First-principles data

[PBEsol] Ba2ZrNbO6 in Fm-3m: mean atomic volume = 14 A^3/atom
[WC] cubic double perovskite WZnBa2O6: mean atomic volume = 13 A^3/atom [measured: volume 13.37 Å³/atom (diffraction)]
[PET-OMAD-S (machine-learned potential)] ZrSi2N4 in Pm, -2% uniaxial strain along [100]: mean atomic volume = 12 A^3/atom
[PBE] Mn6FeNi7 intermetallic in P4/mmm, -1.5% biaxial strain in the (001) plane: mean atomic volume = 12 A^3/atom
[r2SCAN] GeBiSbSe4 in I-4m2, at 4.5 GPa: mean atomic volume = 25 A^3/atom
[PET-OMAD-S (machine-learned potential)] ZnAl2 intermetallic in P-3m1: mean atomic volume = 16 A^3/atom
[PET-OMAD-S (machine-learned potential)] Na3HF2 in C2/m: mean atomic volume = 13 A^3/atom
[PBEsol] IrCo2 in P-3m1: mean atomic volume = 12 A^3/atom
[MACE-MPA-0 (machine-learned potential)] lanthanum lead tin sulfide La2PbSnS6 in I4/m: mean atomic volume = 26 A^3/atom
[PET-MAD-S 1.6 (machine-learned potential)] gallium aluminum nitride Ga3Al2N5 in I-4m2, +1.5% uniaxial strain along [001]: mean atomic volume = 11 A^3/atom
[GFN1-xTB (tight binding)] Si2CGe in P3m1: mean atomic volume = 17 A^3/atom
[PBEsol] orthorhombic SrH2: mean atomic volume = 14 A^3/atom [measured: volume 14.93 Å³/atom (293 K, diffraction)]
[MACE-MPA-0 (machine-learned potential)] Y2SeTe2 in P-6m2: mean atomic volume = 37 A^3/atom
[PET-OMAD-S (machine-learned potential)] magnesium cadmium sulfide Mg5Cd3S8 in P222, -1% uniaxial strain along [100]: mean atomic volume = 23 A^3/atom
[rev-vdW-DF2] manganese chloride MnCl2 in C2/m: mean atomic volume = 22 A^3/atom
[MACE-MPA-0 (machine-learned potential)] In3GaN4 in P63mc: mean atomic volume = 15 A^3/atom
[PBE] Hf3Ge3N8 in R3: mean atomic volume = 14 A^3/atom
[PBEsol] LuCo3Ag2 intermetallic in P6/mmm: mean atomic volume = 15 A^3/atom
[PBEsol] potassium aluminum tantalum chloride K4AlTaCl12 in R-3m: mean atomic volume = 27 A^3/atom
[SevenNet-l3i5 (machine-learned potential)] copper indium oxide CuInO3 in R3m: mean atomic volume = 12 A^3/atom
[PBE+D3(BJ)] In2AlGaO6 in R3: mean atomic volume = 11 A^3/atom
[r2SCAN] cesium lithium zinc fluoride CsLiZnF4 in P4/mmm, at 6 GPa: mean atomic volume = 14 A^3/atom
[PBE] barium zinc iron hydride BaZnFeH6 in F-43m: mean atomic volume = 11 A^3/atom
[LDA] demicheleite-(Br) (BiSBr), +2.25% uniaxial strain along [010]: mean atomic volume = 26 A^3/atom [measured: unstrained BiSBr (Pnma): volume 26.00 Å³/atom (diffraction)]
[SevenNet-0+D3(BJ) (machine-learned potential)] paraelectric NbLiO3: mean atomic volume = 11 A^3/atom [measured: volume 10.29 Å³/atom (diffraction)]
[MACE-MPA-0 (machine-learned potential)] Pb2SeTe in P4mm, +0.5% uniaxial strain along [001]: mean atomic volume = 33 A^3/atom
[PBEsol] HfZr3O8 in P-4m2, -0.8% biaxial strain in the (001) plane: mean atomic volume = 11 A^3/atom
[PBEsol] strontium lead phosphide SrPbP in P-6m2: mean atomic volume = 29 A^3/atom
[PBE] strontium tin titanium oxide Sr2SnTiO6 in P4/mmm: mean atomic volume = 13 A^3/atom
[LDA] copper tin phosphide Cu4SnP10 in R3m: mean atomic volume = 17 A^3/atom
[PBEsol] BaSr2Ti3O9 in P4/mmm: mean atomic volume = 12 A^3/atom
[PBEsol] titanium ruthenium oxide TiRuO3 in R3c, -2% biaxial strain in the (0001) plane: mean atomic volume = 10 A^3/atom